Simulation summary

| Crystal | Space group | System | Method | Remark | Highest zone-center phonon [cm⁻¹] | experimental value |
|---|---|---|---|---|---|---|
| CuOSc3 | #221 | - | HSE06 | without LO-TO splitting | 466 | - |
| Cu2GeMnS2Te2 | #42 | - | SevenNet-l3i5 (machine-learned potential) | without LO-TO splitting | 284 | - |
| BiN3Nb3Ta | #8 | - | PBEsol | without LO-TO splitting | 601 | - |
| Ga2Ge2Sr | #164 | - | HSE06 | without LO-TO splitting | 228 | - |
| HgSe4SiTl2 | #121 | - | LDA | without LO-TO splitting | 389 | - |
| Ag2CdS4 | #88 | - | r2SCAN | without LO-TO splitting | 352 | - |
| AlAsGeSe | #156 | using the AlAsSiSe cell parameters | rVV10 | without LO-TO splitting | 401 | - |
| MoNV2 | #129 | - | PBEsol | without LO-TO splitting | 551 | - |
| Cu4Te4Ti | #121 | pressurized to 8 GPa | PBEsol | without LO-TO splitting | 313 | - |
| O5SeY2 | #39 | - | SevenNet-l3i5+D3(BJ) (machine-learned potential) | without LO-TO splitting | 792 | - |
| SrLaRu | Cmcm | - | MACE-MPA-0 (machine-learned potential) | without LO-TO splitting | 113 | - |
| Pb2CuO4 | I4/mmm | - | PBEsol | without LO-TO splitting | 588 | - |
| Al4CaGa3 | #123 | - | PET-OMat-S (machine-learned potential) | without LO-TO splitting | 288 | - |
| MgS6Sr5 | #12 | using the Ca5MgS6 cell parameters | r2SCAN | without LO-TO splitting | 315 | - |
| CaSr2Br6 | R-3m | - | r2SCAN+rVV10 | without LO-TO splitting | 215 | - |
| C2Ga4SSe | #82 | - | PBEsol | doubtful: two programs disagree under PBEsol; without LO-TO splitting | 691 | - |
| CuHg2GaSe4 | I-42m | - | PBEsol | without LO-TO splitting | 223 | - |
| AlAs3GaIn | #156 | - | PET-OMat-S (machine-learned potential) | without LO-TO splitting | 345 | - |
| GaGeSrZn2 | #44 | - | PBEsol | without LO-TO splitting | 216 | - |
| GaNbO6Sr2 | #87 | - | PBEsol | without LO-TO splitting | 817 | - |
| Pd5V | #65 | - | PBEsol | without LO-TO splitting | 230 | - |
| rhombohedral CuO2Sc | - | - | HSE06 | without LO-TO splitting | 701 | - |
| rock-salt TaC | Fm-3m | -1.5% biaxial strain in the (110) plane, other dimensions held | PET-OMat-S (machine-learned potential) | without LO-TO splitting | 566 | - |
| CHf3 | #71 | using the Ti3C cell parameters | MACE-MPA-0 (machine-learned potential) | without LO-TO splitting | 700 | - |
| CdMgSe4Zn2 | #160 | - | PBEsol | without LO-TO splitting | 305 | - |
| BrCsF6 | #166 | - | r2SCAN | without LO-TO splitting | 560 | BrCsF6 (R-3): highest zone-centre phonon = 562 cm⁻¹ (powder, Raman) |
| rhombohedral Bi2Se3 | #166 | uniaxial ε_[0001] = -4.5%, ε⊥ = 0 | r2SCAN+D3(BJ) | without LO-TO splitting | 186 | unstrained Bi2Se3 (rhombohedral, R-3m): highest zone-centre phonon = 174 cm⁻¹ (Raman spectroscopy) |
| AuCd2GaO4 | #121 | - | r2SCAN | without LO-TO splitting | 646 | - |
| Pt4Ti3 | #139 | - | MEAM (force field) | without LO-TO splitting | 318 | - |
| Cu2InLaO4 | #164 | - | SevenNet-l3i5+D3(BJ) (machine-learned potential) | without LO-TO splitting | 722 | - |
| K2BrI | R-3m | - | optB88-vdW | without LO-TO splitting | 142 | - |
| Au3RbTe2 | #164 | - | HSE06 | without LO-TO splitting | 202 | - |